DFT results

| compound | symmetry | case | theory | remark | calculated Eg^dir [eV] | lab value |
|---|---|---|---|---|---|---|
| (11-20) MgZnPI surface | #156 | 8.5 Å thick film | hybrid DFT (HSE06) | - | 2.578 | - |
| zinc monoxide | - | (10-10) slab, thickness ≈ 11 Å, Mg substituted for the outermost Zn | HSE06@PBE | - | 2.823 | - |
| alpha-TiNBr | Pmmn | - | hybrid DFT (HSE06) | - | 1.538 | - |
| W3MoS8 | Cm | sheet, 2 layers | PBE+D3(BJ) | - | 1.684 | Mo0.25W0.75S2 (alloy, P63/mmc): band gap = 2.27 eV (1 layer, 300 K, scanning tunnelling spectroscopy) |
| K2PdCl6 | Fm-3m | - | HSE06@PBE | - | 2.364 | - |
| (110) rock salt strontium monosulfide surface | #225 | 10.7 Å thick film | PBE0@PBE | - | 3.644 | bulk SrS (NaCl type, Fm-3m): smallest direct gap = 4.83 eV (single crystal, 2 K, direct gap at X point) |
| SnGeN2 | #46 | - | HSE06@PBE | - | 2.005 | - |
| Na2Te | Fm-3m | - | rSCAN | - | 2.622 | - |
| (11-20) InGaSb2 surface | #156 | 6.8 Å thick film | PBEsol+D3 | - | 0.961 | bulk Ga0.5In0.5Sb (alloy, F-43m): band gap = 0.34 eV |
| Mg2PBr | #160 | - | PBE0@PBE | - | 1.847 | - |
| rhombohedral dibismuth triselenide | - | two-dimensional (2D) nanosheet, number of layers: 2 | LDA (VWN) | - | 0.456 | Bi2Se3 (tetradymite-type, 2 quintuple layers, R-3m): optical gap = 0.8 eV (few layers, film, 2 layers, optical absorption) |
| Nb2S5 | #59 | - | r2SCAN+rVV10 | - | 1.087 | - |
| (110) Si2CGe surface | #26 | 9.0 Å thick film | DFT (PBE) | - | 0.913 | - |
| (001) clinopyroxene magnesium metagermanate surface | - | 5.1 Å thick film | HSEsol | doubtful: the cells may differ in a second way, such as a distortion that only some of them made, so their differences needn't come from the stated change | 4.462 | bulk MgGeO3 (Pbca): optical gap = 5.68 eV (polycrystal, 295 K, diffuse reflectance) |
| SnO2 | I4/m | (100) surface, 16.2 Å film | HSE06@PBE | - | 2.362 | bulk SnO2 (P42/mnm): band gap = 3.5 eV (approximate) |
| (010) Al4P3As surface | #8 | 9.8 Å thick film | rev-vdW-DF2 | - | 1.176 | - |
| gallium monophosphide | - | - | rSCAN | - | 2.256 | smallest direct gap = 2.77 eV (298 K, spectroscopic ellipsometry) |
| (010) Cd2ZnTe3 surface | #44 | 13.5 Å thick film | RPBE | - | 1.351 | - |
| PtGeO3 | Cc | - | DFT (PBEsol) | - | 0.707 | - |
| (001) cubic stannous telluride surface | - | 6.3 Å thick film | hybrid DFT (HSE06) | - | 0.766 | bulk SnTe (rock salt, Fm-3m): band gap = 0.18 eV |
| (110) cubic gallium mononitride surface | - | 9.6 Å thick film | HSE06@PBE | - | 2.628 | bulk GaN (zincblende, F-43m): band gap = 3.3 eV (low temperature) |
| Zn3CdCl8 | #166 | two-dimensional (2D) nanosheet, number of layers: 2 | r2SCAN+D3(BJ) | - | 4.923 | - |
| Pb3Cd2Te5 | C2/m | (100) surface, 6.4 Å film | DFT (PBEsol) | doubtful: the gap is so narrow that the bands may be crossed or inverted | 0.356 | - |
| (11-20) In2CTe surface | #160 | 4.0 Å thick film | DFT (PBE) | - | 1.246 | - |
| WMoSe4 | Pmma | sheet, 4 layers | PBE+D3(BJ) | - | 1.165 | bulk WMoSe4 (alloy, P63/mmc): smallest direct gap = 1.6 eV (80 K, reflectance) |
| 12R-PbI2 | R-3m | sheet, 1 layer | PBE+D3(BJ) | - | 2.946 | PbI2 (P63mc): optical gap = 2.58 eV (nanostructure, 3 layers, 3 nm, 4 K, exciton photoluminescence peak wavelength) |
| 2H-stannic sulfide | #164 | - | PBE+D3(BJ) | - | 1.677 | smallest direct gap = 2.88 eV (CdI2 type (C6), direct transition, optical absorption) |
| WMoS4 | #51 | - | PBE+D3(BJ) | - | 1.425 | WMoS4 (alloy, P63/mmc): smallest direct gap = 1.92 eV (80 K, reflectance) |
| BiSbTe3 | #160 | two-dimensional (2D) nanosheet, number of layers: 1 | r2SCAN+D3(BJ) | - | 1.187 | - |
| WSeTe | #186 | - | r2SCAN+rVV10 | - | 1.489 | - |
| (0001) magnesium metasilicate ilmenite surface | - | 4.6 Å thick film | revTPSS | - | 3.504 | bulk MgSiO3 (enstatite, Pbca): band gap = 8.8 eV (300 K, normal-incidence specular reflectance) |
| gamma-gallium monoselenide | #160 | two-dimensional (2D) nanosheet, number of layers: 2 | HSE06@PBE | - | 2.253 | GaSe (R3m): band gap = 2.3 eV (film, doped, 3 layers, 77 K, Scanning tunnelling spectroscopy) |